Ag2In (Pmmn) by r2SCAN+rVV10 (remark: doubtful: it includes the strain energy of another functional's geometry) → formation energy from the elements -0.03 eV per atom
KBeAs (P-6m2), on the lattice of KBeP by QSGW → theoretical energy band gap 2.04 eV
Ba5Bi2OSe (P4/mmm) by r2SCAN meta-GGA → V/N 38.2 Å3/atom
3R-LaCuO$_2$, under biaxial strain of +2.4% in the (0001) plane, other dimensions fixed by HSE06 hybrid DFT → theoretical energy band gap 3.80 eV
ZnInAsSe (R3m, No. 160) by r2SCAN-L → theoretical minimum direct band gap 0.414 eV
LiRh$_2$Ge (Immm, No. 71) by r2SCAN meta-GGA → unit-cell edge length a 4.144 Å, unit-cell parameter b 4.145 Å, c-axis lattice parameter 5.857 Å, crystallographic density D$_x$ 9.420 g/cm³, average nearest-neighbor distance ⟨d$_{NN}$⟩ 2.537 Å, mean bond length at the Ge site for 8-fold coordination 2.537 Å
BaSrCaF$_6$ (Imm2, No. 44) by GGA-PBEsol → lowest zone-center optical phonon frequency (negative if imaginary) 96.12 1/cm, one-third of the trace of the high-frequency dielectric tensor 2.361, static refractive index n(0) averaged over directions 1.537; vs measured: BaSrCaF6 (alloy, Fm-3m): refractive index 1.4527 (at 633 nm, prism refractometer)
gallium nitride (Cmc2$_1$, No. 36) by r2SCAN meta-GGA → crystallographic density D$_x$ 6.080 g/cm³, average nearest-neighbor distance ⟨d$_{NN}$⟩ 1.949 Å, mean bond length at the Ga site for 4-fold coordination 1.951 Å; vs measured: GaN (wurtzite, P63mc): density 6.15 g/cm³
calcium telluride (P6$_3$/mmc, No. 194) by r2SCAN meta-GGA → V/N 32.8 Å3/atom; vs measured: CaTe (Fm-3m): volume 31.93 Å³/atom (diffraction)
La$_3$In$_2$ (Immm, No. 71) by HSEsol+SOC → V/N 31.0 Å3/atom
W$_2$Al$_3$ (P4/m, No. 83) by GGA-PBEsol → D(E) averaged from about 0.2 eV below to about 0.2 eV above E$_F$ 0.617 states/eV per atom
LuTeF (R-3m, No. 166) by AM05 (remark: doubtful: it includes the strain energy of another functional's geometry) → formation energy from the elements -2.37 eV per atom